Task: estimate the PBE result for Na₂MgC₂O₆ in R3̄ (at 2.5 GPa) (remark: doubtful).
Answer: CBM effective mass 1.21 m_e

Q: What does r2SCAN give for Ac₂ZnSn in Fm3̄m (+1% biaxial strain in the (001) plane, other dimensions held) (remark: doubtful: differences from other cells or methods may come from unequal k-meshes, smearings or other settings)?
A: The lowest zone-center optical phonon frequency (negative if imaginary) is 77.21 1/cm.

Q: What does WC give for PtPdZn₂ in Pmmm (+2% biaxial strain in the (001) plane, other dimensions held)?
A: The N(EF) is 0.201 states/eV per atom, the ⟨vF⟩ is 11.04 10⁵ m/s, the E(ε) − E(0) is 13.86 meV/atom and the ⟨σ∥⟩ (tension positive) is 7.191 GPa.

Q: What does PBEsol give for SnGeO₄ in P4̄2₁m?
A: The CBM effective mass is 0.19 m_e.

Task: estimate the PBE+U result for Rb₂Na₄Ni₂O₅ in P4₂/mnm.
Answer: formation energy -1.32 eV/atom

Q: What does MACE-MPA-0 (machine-learned potential) give for Zr₅CN₄ in I4/m?
A: The isotropic shear modulus μ (Hill approximation) is 149.6 GPa, the Hill Young's modulus EH is 372.7 GPa, the elastic stiffness c11 is 463.0 GPa, the elastic stiffness c12 is 136.6 GPa, the elastic stiffness c13 is 123.4 GPa and the elastic stiffness c33 is 503.0 GPa.

Task: estimate the PBE result for YLuO₃ in P3m1 (+2.4% biaxial strain in the (0001) plane).
Answer: lattice parameter a 3.704 angstrom, c-axis length 5.684 angstrom, crystallographic density Dx 7.666 g/cc, mean NN distance 2.272 angstrom, minimum first-shell coordination distance d_min of O 2.191 angstrom and maximum distance from O to its first-shell neighbors 2.591 angstrom

Q: What does MACE-MPA-0 (machine-learned potential) give for PbSc₂B₂O₇ in R32?
A: The formation energy is -2.77 eV/atom.

Q: What does r2SCAN give for Ba2LaNbO6 in C2/m?
A: The lowest zone-center optical phonon frequency (negative if imaginary) is 64.33 1/cm.

Q: What does PBE+D3 give for NaGaSSe in P3m1 (on the lattice of AgGaSSe)?
A: The density of states N(E) averaged over approximately EF ± 0.2 eV is 0.693 states/eV per atom.

Task: estimate the PBEsol result for Ca₆SnGeO₂ in P4/mmm (remark: without LO-TO splitting).
Answer: ω_max(Γ) 361 1/cm

Q: What does PBE+D3(BJ) give for Cd₄SiS₆ in Cc (+4.5% shear strain between [010] and [001])?
A: The computed lowest direct bandgap is 1.522 eV.
Experimentally, unstrained Cd4SiS6 (monoclinic, Cc) has a band gap of 2.75 eV.

Task: estimate the PBE result for Hf3N2 in R3m (-1.6% biaxial strain in the (10-10) plane).
Answer: c-axis length 23.44 angstrom, crystallographic density Dx 13.68 g/cc, mean NN distance 2.226 angstrom, minimum first-shell coordination distance d_min of N 2.210 angstrom, maximum distance from N to its first-shell neighbors 2.327 angstrom and out-of-plane strain ε⊥ for the (101̄0) orientation 1.051 %

Task: estimate the r2SCAN result for In₃As₂Sb in Cm.
Answer: crystallographic density Dx 5.561 g/cc, mean NN distance 2.678 angstrom, lattice parameter a 14.67 angstrom, cell length b 4.428 angstrom, c-axis length 12.51 angstrom and interaxial angle β in the conventional cell 115.1 °

Q: What does MACE-MPA-0 (machine-learned potential) give for Ba₂MnNiO₆ in P4/mmm (remark: without LO-TO splitting)?
A: The ω_max(Γ) is 423 1/cm.

Task: estimate the PBE result for murashkoite (FeP) (-1.5% biaxial strain in the (001) plane, other dimensions held) (remark: doubtful).
Answer: density of states N(E) averaged over approximately EF ± 0.2 eV 0.222 states/eV per atom and E(ε) − E(0) 8.072 meV/atom

Task: estimate the rev-vdW-DF2 result for MoNiSi₄ in R3̄m (at 2 GPa) (remark: doubtful).
Answer: density of states N(E) averaged over approximately EF ± 0.2 eV 0.246 states/eV per atom

Task: estimate the PBE+rVV10L result for ScGa₂AlN₄ in P4̄2m.
Answer: mean atomic volume 12.1 Å³ per atom

Task: estimate the PBEsol result for Co2AgCu2 in C2/m (-2% uniaxial strain along [001]).
Answer: maximum distance from Co to its first-shell neighbors 2.794 angstrom and mean transverse strain ε_trans 0.867 %

Q: What does PBE give for MgZn₂O₃ in P6₃mc?
A: The computed bandgap is 1.48 eV.
Experiment gives MgZn2O3 (alloy, P63mc) a band gap of 3.99 eV (film, optical transmission).

Task: estimate the PBEsol result for SnGe in R3m (-1.6% biaxial strain in the (0001) plane).
Answer: density of states N(E) averaged over approximately EF ± 0.2 eV 0.114 states/eV per atom, E(ε) − E(0) 5.186 meV/atom and ⟨σ∥⟩ (tension positive) -1.750 GPa

Task: estimate the GFN1-xTB (tight binding) result for InAl₂As₃ in P3m1.
Answer: mean atomic volume 23.1 Å³ per atom

Q: What does GFN1-xTB (tight binding) give for SbB3N4 in Imm2?
A: The mean atomic volume is 13.4 Å³ per atom.

Task: estimate the HSE06@PBE result for Y₂HfGeO₇ in Cm (+0.8% uniaxial strain along [010]).
Answer: computed lowest direct bandgap 6.122 eV